Computed values

- Cu12Sb4S13 in I-43m: PBE+D3 a-axis length 10.205 angstrom [expt.: a = 10.34 Å (tetrahedrite)]
- sulvanite NbCu3Se4 in P-43m, cubic, r2SCAN-optimized structure: CAM-B3LYP computed band-gap energy 4.84 eV [expt.: band gap 2.14 eV (powder, optical absorption)]
- EuF2 in Fm-3m, cubic: HSEsol volume 16.1 Å3/atom [expt.: volume 16.23 Å³/atom (diffraction)]
- CaB6 in Pm-3m, cubic: DFT-HSE06 volume 10.1 Å3/atom [expt.: volume 10.21 Å³/atom (diffraction)]
- Ca3WO6 in P21/c: r2SCAN, corrected for spin-orbit coupling E_form -3.05 eV atom⁻¹ [expt.: formation enthalpy -2930 kJ/mol (298 K, thermochemical tables)]
- green phase CuSm2BaO5: DFT-PBEsol E_form -2.70 eV atom⁻¹
- Ba2In2Se5 in Pbca: DFT-HSE06 E_form -1.45 eV atom⁻¹
- K2O2 in Cmce: rVV10 volume 19.0 Å3/atom [expt.: volume 19.10 Å³/atom (diffraction)]